DFT results

Formula, Symmetry, Method, ε_∞ (r2SCAN), observed
alpha-Bi2Te3, -, DFT (r2SCAN), 23.90, "electronic permittivity 85 (single crystal, in the basal plane, infrared optics)"
Ca2Bi2O5, "P-1, No. 2", DFT (r2SCAN), 4.44, -